| Compound | Symmetry | Case | Theory | Remark | Result | experimental value |
|---|---|---|---|---|---|---|
| CuMnInSe3 | Cm | - | r2SCAN+rVV10 | - | bulk modulus B0 61 GPa | - |
| NaLa4S5 | I4/m | - | r2SCAN+U | without scattering by electrons; metallic, and in good metals electrons carry most of the heat; the lattice part leaves out scattering by electrons, so may be too high | κL along a at 300 K (BTE, r2SCAN+U) 12.14 W/(m·K); r2SCAN+U phonon thermal conductivity in the b direction at 300 K from the Boltzmann transport equation 12.14 W/(m·K); c-axis lattice thermal conductivity at 300 K from the Boltzmann transport equation with r2SCAN+U 18.87 W/(m·K); phonon thermal conductivity κph in the direction where it is highest, from the Boltzmann equation with r2SCAN+U at 300 K 18.87 W/(m·K); κl,avg (300 K, isotopically pure, BTE, r²SCAN+U) 14.42 W/(m·K) | - |
| Mg30NbVO32 | P4/mmm | - | r2SCAN+U | without scattering by spins | κL along a at 300 K (BTE, r2SCAN+U) 22.00 W/(m·K); r2SCAN+U phonon thermal conductivity in the b direction at 300 K from the Boltzmann transport equation 22.00 W/(m·K); c-axis lattice thermal conductivity at 300 K from the Boltzmann transport equation with r2SCAN+U 22.04 W/(m·K); phonon thermal conductivity κph in the direction where it is highest, from the Boltzmann equation with r2SCAN+U at 300 K 22.04 W/(m·K); κl,avg (300 K, isotopically pure, BTE, r²SCAN+U) 22.73 W/(m·K) | - |
| Bi3AsTe6 | R3m | - | HSE | - | calculated energy gap 0.68 eV | - |
| V5O12 | P21/c | - | r2SCAN+U | - | calculated energy gap 0.71 eV | - |
| MnCo3Ge2 | P-3m1 | (11-20) facet | r²SCAN | - | work function Φ 4.59 eV | - |
| NdScO3 | Pnma | - | r²SCAN | - | average volume per atom 13.0 Å³/atom | volume 12.91 Å³/atom (diffraction) |
| HfSe5 | Cmcm | (041) facet | r²SCAN | - | surface energy γ 0.12 J m-2 | - |
| cubic Mg2Si | - | - | derived from AMSET without the carriers' screening of phonons (r2SCAN's bands fitted to HSE06's, with spin-orbit coupling), and from the phonons' Boltzmann equation (r2SCAN) | - | peak p-type ZT at 900 K with the lattice thermal conductivity scaled from 300 K 0.988 | - |
| BiIn2Te3 | Immm | - | r2SCAN+rVV10 | - | density 7.23 g/cm3; formation energy with respect to competing phases 59 meV/atom; E_coh per atom 2.87 eV/atom; DOS at the Fermi level 0.46 per eV per atom | - |
| NdB | Cmcm | - | rev-vdW-DF2 | 4f moments left out | magnetization M 0.00 μ_B/atom | - |
| Ni7Cu2 | I4/mmm | - | r²SCAN | the magnetic order is undecided | magnetization M 0.54 μ_B/atom | - |
| AsN9 | P21/c | - | HSE | - | calculated energy gap 4.52 eV | - |
| Pb2B2O5 | P1 | - | DD-RSH-CAM with spin-orbit coupling | - | calculated energy gap 4.47 eV | - |
| MgZnSn2As4 | I-4 | (121) surface | r2SCAN+rVV10 | - | surface energy γ 0.83 J m-2 | - |
| La2MgIn8 | P4/mmm | - | r²SCAN | - | rigidity modulus 25 GPa; E-modulus 64 GPa | - |
| Sr2Rh12Si7 | P-6 | - | r²SCAN | - | bulk modulus B0 184 GPa | - |
| Sr5Bi3O12 | P-1 | - | r²SCAN | - | plasma energy (minimum over polarisation directions) 0.32 eV; principal plasma energy ratio ħω_p,mid/ħω_p,max 0.55; fraction of incident solar radiation absorbed by a flat surface 83 %; visible light transmission (VLT) at 10 nm film thickness 75 %; −Re(ε)/Im(ε) at a wavelength of 633 nm 0.00; power reflection coefficient at 633 nm 17 % | - |
| Zr2TlC MAX phase | - | - | phonons alone in r2SCAN, at 300 K | - | electronic mean free path ℓ at T = 300 K calculated with r²SCAN 14.9 nm | - |
| GaTe | R3m | (11-20) facet | r2SCAN+D4 | - | surface energy γ 0.67 J m-2 | - |
| Na2SiO3 | Cmc21 | - | TASK | - | calculated direct–fundamental bandgap difference (TASK) 0.21 eV | - |
| Na2CuFeO4 | P2/m | - | r2SCAN+U | - | bulk modulus B0 127 GPa | - |
| rock-salt ThN | Fm-3m | - | the RPA on formation and cohesion (on r2SCAN's orbitals) | - | formation energy from exact exchange plus RPA correlation (EXX+RPA) -1.50 eV/atom | formation enthalpy -378.7 kJ/mol (cubic, 298 K) |
| Cs2LiAlCl6 | P-3m1 | - | r2SCAN+rVV10 | - | calculated energy gap 5.51 eV | - |